Computed values

compound, space group, case, functional, remark, result, experimental value
Ti2SnSrO6, P4/mmm, under an applied pressure of 4 GPa, DFT-PBEsol, -, lattice constant a 3.865 Å; lattice constant c 7.738 Å; density 5.717 g/cm³; mean distance to the nearest neighbour 2.091 Å; mean distance from the Ti site to its 6 nearest neighbours 1.933 Å, -
Cu9NiPt2, P4/mmm, -1% (110) biaxial strain, DFT (LDA), -, lattice constant a 3.612 Å; lattice constant c 10.57 Å; density 12.29 g/cm³; mean distance to the nearest neighbour 2.486 Å; shortest distance from Ni to its first shell of neighbours 2.446 Å; longest distance from Ni to its first shell of neighbours 2.581 Å, -
Ga2Pd3Co5Ge2, Pmm2, under an applied pressure of 4.5 GPa, DFT-PBE, -, lattice constant a 4.083 Å; lattice constant b 5.206 Å; lattice constant c 7.230 Å; density 9.711 g/cm³; mean distance to the nearest neighbour 2.396 Å; mean distance from the Ga site to its first shell of neighbours 2.536 Å, -
FeRbGe3O8, C2, -, PBE+U, -, lattice constant a 9.340 Å; lattice constant b 14.19 Å; lattice constant c 7.676 Å; β of the conventional cell 115.9 °, -
V5B2Si T2 phase, -, under uniaxial strain of -1% in the [110] direction, DFT-r2SCAN, -, lattice constant a 5.731 Å; lattice constant c 10.72 Å; density 5.742 g/cm³; mean distance to the nearest neighbour 2.169 Å; shortest distance from V to its first shell of neighbours 2.218 Å; longest distance from V to its first shell of neighbours 2.680 Å, "unstrained V5B2Si (I4/mcm): a = 5.81, c = 10.79 Å (diffraction)"
MnMgNaF6, C2/c, -, PBE+U, -, lattice constant a 5.395 Å; lattice constant b 9.084 Å; lattice constant c 8.970 Å; β of the conventional cell 91.60 °, -
Mo, -, -, DFT-PBE, -, lattice constant a 3.159 Å; density 10.11 g/cm³; mean distance to the nearest neighbour 2.736 Å, "a = 3.15 Å (bcc, 298 K), density 10.28 g/cm³ (bcc, 293 K)"
NbTaO5, Pmc21, under uniaxial strain of +1.5% in the [010] direction, DFT-PBE, -, lattice constant a 3.612 Å; lattice constant b 5.843 Å; lattice constant c 11.96 Å; density 4.656 g/cm³; mean distance to the nearest neighbour 1.864 Å; shortest distance from Ta to its first shell of neighbours 1.821 Å, -
Ge2SbScTe5, P3m1, -, rVV10, -, lattice constant a 4.268 Å; lattice constant c 17.19 Å; density 5.817 g/cm³; mean distance to the nearest neighbour 2.951 Å; shortest distance from Te to its first shell of neighbours 2.916 Å; longest distance from Te to its first shell of neighbours 3.162 Å, -
ReMo2WS8, Cm, under uniaxial strain of -4.5% in the [010] direction, r²SCAN+D3(BJ), -, lattice constant a 25.51 Å; lattice constant b 3.021 Å; lattice constant c 5.557 Å; density 6.501 g/cm³; mean distance to the nearest neighbour 2.379 Å; shortest distance from Re to its first shell of neighbours 2.375 Å, -
ZrHfCr2N4, Cmmm, -4.5% (001) biaxial strain, DFT-PBE, -, lattice constant a 5.986 Å; lattice constant b 8.381 Å; lattice constant c 3.216 Å; density 8.845 g/cm³; mean distance to the nearest neighbour 2.093 Å; shortest distance from Zr to its first shell of neighbours 2.106 Å, -
MgCdGeSiO6, R3, +3% biaxial strain in the (0001) plane, DFT-r2SCAN, -, lattice constant a 5.097 Å; lattice constant c 13.96 Å; density 5.288 g/cm³; mean distance to the nearest neighbour 1.901 Å; shortest distance from Mg to its first shell of neighbours 2.079 Å; longest distance from Mg to its first shell of neighbours 2.228 Å, -
HgRu3C, Pm-3m, -, DFT-PBE, -, lattice constant a 4.101 Å; density 12.41 g/cm³; mean distance to the nearest neighbour 2.221 Å; shortest distance from C to its first shell of neighbours 2.051 Å; longest distance from C to its first shell of neighbours 2.051 Å, -
ZnCd2S2Se, Imm2, -, DFT-PBEsol, -, lattice constant a 4.069 Å; lattice constant b 12.16 Å; lattice constant c 5.795 Å; density 5.019 g/cm³; mean distance to the nearest neighbour 2.410 Å; shortest distance from Zn to its first shell of neighbours 2.318 Å, -
ZrHf3Se8, -, freestanding sheet, DFT-PBE, -, lattice constant a 7.559 Å; mean distance to the nearest neighbour 2.689 Å; height between the outermost atoms 3.155 Å; shortest distance from Se to its first shell of neighbours 2.687 Å; longest distance from Se to its first shell of neighbours 2.703 Å, -
WGeSi, Pm, -1% biaxial strain in the (001) plane, DFT-PBE, -, lattice constant a 4.611 Å; lattice constant b 4.605 Å; lattice constant c 8.095 Å; density 11.00 g/cm³; mean distance to the nearest neighbour 2.627 Å; shortest distance from Ge to its first shell of neighbours 2.622 Å, -
Zr2Hf2CN3, Imm2, +1% (010) biaxial strain, DFT-PBEsol, -, lattice constant a 4.593 Å; lattice constant b 4.534 Å; lattice constant c 9.216 Å; density 10.27 g/cm³; mean distance to the nearest neighbour 2.259 Å; shortest distance from C to its first shell of neighbours 2.237 Å, -
MoNb2O6, P42/mnm, -, DFT-r2SCAN, -, lattice constant a 4.923 Å; lattice constant c 8.583 Å; density 6.032 g/cm³; mean distance to the nearest neighbour 2.016 Å, -
SnGeSe2, -, freestanding sheet, rev-vdW-DF2, doubtful, lattice constant a 4.030 Å; lattice constant b 4.464 Å; longest distance from Sn to its first shell of neighbours 2.789 Å, -
CoFeB2, Pmn21, +0.75% (001) biaxial strain, DFT-PBE, -, lattice constant a 3.013 Å; lattice constant b 5.357 Å; lattice constant c 3.935 Å; density 7.132 g/cm³; mean distance to the nearest neighbour 1.961 Å; shortest distance from B to its first shell of neighbours 1.816 Å, -
SiO2, C2221, -, DFT-r2SCAN, -, lattice constant a 4.941 Å; lattice constant b 8.843 Å; lattice constant c 8.203 Å; density 2.227 g/cm³; mean distance to the nearest neighbour 1.607 Å; shortest distance from O to its first shell of neighbours 1.602 Å, "a = 5.034, b = 8.755, c = 8.212 Å (diffraction, on the paper's own axes), density 2.26 g/cm³ (α-tridymite, natural mineral)"
ZnBaO2, P3121, +1.5% (0001) biaxial strain, DFT-PBE, -, lattice constant a 6.059 Å; lattice constant c 6.726 Å; density 5.468 g/cm³; mean distance to the nearest neighbour 2.153 Å; shortest distance from Zn to its first shell of neighbours 1.964 Å; longest distance from Zn to its first shell of neighbours 2.069 Å, "unstrained ZnBaO2 (hexagonal, distorted low-quartz type, P3121): a = 5.886 Å"
Mg3Al2N4, C2/c, -2.25% biaxial strain in the (010) plane, DFT-PBEsol, -, lattice constant a 9.638 Å; lattice constant b 7.423 Å; lattice constant c 5.307 Å; density 3.200 g/cm³; mean distance to the nearest neighbour 1.963 Å; shortest distance from N to its first shell of neighbours 1.849 Å, unstrained Mg3Al2N4 (hexagonal): density 3.05 g/cm³
Mo2RuSi6, P-3m1, under an applied pressure of 6 GPa, DFT-r2SCAN, -, lattice constant a 3.612 Å; lattice constant c 11.80 Å; density 5.747 g/cm³; mean distance to the nearest neighbour 2.433 Å; shortest distance from Ru to its first shell of neighbours 2.406 Å; longest distance from Ru to its first shell of neighbours 2.427 Å, -